Computed values

Compound, Symmetry, Case, Method, Remark, Result, expt.
CoGdSi2, Cmcm, "(0 0 1)-oriented surface, CoGdSi2-terminated, with CoGdSi2 beneath", DFT-r2SCAN, -, Δz of surface Si (positive away from the slab center) -0.01 angstrom; Δz of surface Gd (positive away from the slab center) -0.05 angstrom; Δz of surface Co (positive away from the slab center) 0.06 angstrom, -
IGZO (InGaZnO4), P2/m, "N(O)-Ga(Zn) complex, ordered alloy", DFT-HSE06, Ga_Zn–N_O(+4) may not be converged, total magnetic moment in charge state +4 2 μ_B, -
scandium oxysulfide (Sc2O2S), P63/mmc, V(O) center, DD-RSH-CAM, further charges may be stable, E(+2/+1) - E_VBM 1.96 eV; E_CBM - E(+2/+1) 1.84 eV; E(+1/0) - E_VBM 2.49 eV; E_CBM - E(+1/0) 1.31 eV, -
orthorhombic Sr2Si, Pnma, "Ni on Sr's site, site 4c at 0.15 0.25 0.58", r2SCAN with HSE06 band edges, further charges may be stable, "ZPL energy for hole capture by the +1 charge state 0.44 eV; lattice reorganization energy λ (h⁺ capture, initial q = +1) 0.14 eV; mean phonon energy of the q → q + 1 hole-capture transition with q = +1 17 meV; lower limit of the Huang-Rhys parameter for hole capture at q = +1 8.7; classical barrier ΔEb for non-radiative hole capture in the +1 charge state 0.15 eV; emission maximum assuming radiative hole capture by a center of charge +1 0.29 eV", -
stannite copper cadmium tin sulfide, I-42m, "neutral V(Cu) center, Cu-rich regime", DFT-r2SCAN, -, formation energy E_f 0.65 eV, -
CdZn3S4, P-43m, "(110) surface, ending in CdZnS2 over S and, on the other side, ending in S over 2 Zn", DFT-r2SCAN, -, mean surface excess energy per unit area 0.51 J m⁻²; mean surface stress (fxx + fyy)/2 (tension positive) 0.2 N/m, -
spinel cadmium ferrite, Fd-3m, "(3 1 1)-oriented surface, terminated by half a layer of O, with O beneath, from the bulk band edges", r2SCAN+U, -, ionisation energy 5.86 eV, -
wolframite-type scandium tantalate, P2/c, Zr(Sc) center, r2SCAN with HSE06 band edges, -, "ZPL energy for hole capture by the 0 charge state 5.07 eV; lattice reorganization energy λ (h⁺ capture, initial q = 0) 0.88 eV; mean phonon energy of the q → q + 1 hole-capture transition with q = 0 82 meV; lower limit of the Huang-Rhys parameter for hole capture at q = 0 10.7; classical barrier ΔEb for non-radiative hole capture in the 0 charge state 5.00 eV; emission maximum assuming radiative hole capture by a center of charge 0 4.19 eV", -
GaLu5S9, P-1, "Ga(S) center, 2i position, fractional coordinates 0.35, 0.68, 0.28", DD-RSH-CAM, further charges may be stable, E(+3/+2) - E_VBM 1.43 eV; E_CBM - E(+3/+2) 1.87 eV; E(+2/+1) - E_VBM 1.73 eV; E_CBM - E(+2/+1) 1.57 eV; E(+1/-1) - E_VBM 2.91 eV; E_CBM - E(+1/-1) 0.40 eV, -
strontium hafnate (SrHfO3), Pnma, "(0 0 1)-oriented surface, terminated by 2 O, with O beneath", DFT-r2SCAN, -, position of filled surface states above the valence band edge 0.36 eV; onset of empty surface states below the bulk CB edge 0.11 eV; directionally averaged tensile surface stress 1.4 N/m, -
MgBaO2, Cmcm, "V(O) center, site at 0 0 0, multiplicity 4, Wyckoff letter a", r2SCAN with HSE06 band edges, further charges may be stable, E(+2/+1) - E_VBM 2.38 eV; E_CBM - E(+2/+1) 2.31 eV; E(+1/0) - E_VBM 3.48 eV; E_CBM - E(+1/0) 1.20 eV, -
Zn5Cu2Ni, I4/mmm, "(1 1 4)-oriented surface, Zn5Cu2Ni-terminated, with Zn5Cu2Ni beneath", DFT-r2SCAN, -, surface energy γ 1.18 J m⁻², -
2H-tungsten diselenide, P63/mmc, V(Se)-O(Se) complex, DFT-HSE06, -, "complex binding energy (Fermi energy at the valence band edge, energy cost of separating the pair) 0.24 eV; complex binding energy (Fermi energy at mid-gap, energy cost of separating the pair) 0.24 eV; complex binding energy (Fermi energy at the conduction band edge, energy cost of separating the pair) 0.25 eV; complex binding energy (neutral defects, energy cost of separating the pair) 0.24 eV", -
V2MgO5, Cmcm, "(0 0 1)-oriented surface, O-terminated, with V beneath", r2SCAN+U, -, Δz of surface O (positive away from the slab center) -0.02 angstrom, -
Ba2Ni2ClF7, P21/m, "(100) surface, ending in 2 F over 2 F and Ba", r2SCAN+U, -, Δz of surface F (positive away from the slab center) -0.08 angstrom, -
NiMgTb, Cmcm, "neutral V(Mg) center, Mg-rich regime", DFT-r2SCAN, -, unrelaxed defect formation energy 1.46 eV; change in net magnetisation with 4f moments omitted 0.0 μ_B, -
Al2Ca3P4, C2/c, Si(Al) center, r2SCAN with HSE06 band edges, further charges may be stable, unpaired electron number in the q = +1 state 0.00; unpaired electron number in the q = 0 state 1, -
chromium(II) bromide (CrBr2), C2/m, "(2 0 -1)-oriented surface, Br-terminated, with Cr beneath, from the bulk band edges", r2SCAN+U+rVV10, -, electron affinity 4.17 eV, -
Al4Sc2Ba6O15, P2/c, electron self-trapping, DFT-r2SCAN, the carrier may be free, energy gain of the trapped state over the delocalized state 0.38 eV; Ec − Et 1.62 eV; lattice distortion energy 1.24 eV, -
sulvanite-type copper vanadium telluride, -, "Te(i) center, Δμ at the growth limit of lowest defect ΔHf", r2SCAN+rVV10 with HSE06 band edges, further charges may be stable, formation energy ΔEf with the Fermi level at the center of the bandgap 2.79 eV, -
AlAuTe2, Ibam, "Al(i) center, Δμ at the growth limit of lowest defect ΔHf", r2SCAN+rVV10 with HSE06 band edges, further charges may be stable, ΔEf(q = +3) with the Fermi energy at the VBM 1.11 eV; ΔEf(q = +2) with the Fermi energy at the VBM 1.22 eV; ΔEf(q = +1) with the Fermi energy at the VBM 1.74 eV; ΔEf(q = 0) with the Fermi energy at the VBM 3.10 eV, -
PtNiSc2C, P4/mmm, "neutral V(Ni) center, Ni-rich regime", DFT-r2SCAN, -, unrelaxed defect formation energy 2.83 eV; Δμ_tot 0.0 μ_B, -
AuGeAs, C2, "Au vacancy, in the growth that favours it most", r2SCAN with HSE06 band edges, -, formation energy ΔEf with the Fermi level at the center of the bandgap 1.92 eV, -
Ru2SmGe2, I4/mmm, "(1 0 3)-oriented surface, Ru-terminated, with Ge beneath", DFT-r2SCAN, -, surface energy γ 1.54 J m⁻², -
Sc3In3ZrSe8, R-3m, Zr vacancy, r2SCAN+rVV10 with HSE06 band edges, further charges may be stable, E(0/-1) - E_VBM 0.00 eV; E_CBM - E(0/-1) 0.29 eV; E(-1/-2) - E_VBM 0.01 eV; E_CBM - E(-1/-2) 0.28 eV; E(-2/-3) - E_VBM 0.03 eV; E_CBM - E(-2/-3) 0.26 eV, -
Ba2YAlSe5, P-1, "Se vacancy, site 2i at 0.01 0.76 0.51", r2SCAN+rVV10 with HSE06 band edges, further charges may be stable, E(+2/+1) - E_VBM 1.28 eV; E_CBM - E(+2/+1) 1.25 eV; E(+1/0) - E_VBM 1.41 eV; E_CBM - E(+1/0) 1.12 eV, -
Al9Sr5, R-3m, "(0001)-oriented surface, terminated by half a layer of Sr, with Al beneath", DFT-r2SCAN, -, directionally averaged tensile surface stress 0.2 N/m, -
Al2Tm3, P42/mnm, "(1 0 1)-oriented surface, Tm-terminated, with Al beneath", DFT-r2SCAN, -, Δz of surface Tm (positive away from the slab center) -0.11 angstrom, -
3C-silicon carbide, F-43m, P(Si)-N(C) complex, DFT-HSE06, -, metastable E(+2/+1) - E_VBM 2.09 eV; metastable E_CBM - E(+2/+1) 0.14 eV; metastable E(+1/0) - E_VBM 1.86 eV; metastable E_CBM - E(+1/0) 0.37 eV, -
rock-salt strontium telluride, -, "(2 1 0)-oriented surface, SrTe-terminated, with SrTe beneath, from the bulk band edges", DFT-HSE06, -, electron affinity 2.48 eV, SrTe (Fm-3m): electron affinity 2.4 eV (temperature dependence of conductivity and thermionic emission)
Ga4GeSb2Te, I-42m, "Gd(Ga) center, Δμ at the growth limit of lowest defect ΔHf", r2SCAN+rVV10 with HSE06 band edges, -, formation energy ΔEf with the Fermi level at the center of the bandgap 2.47 eV, -
Sn5Rh6B2, P-62m, "(11-20)-oriented surface, terminated by half a layer of Sn, with 2 Sn beneath", DFT-r2SCAN, -, workfunction 4.48 eV, -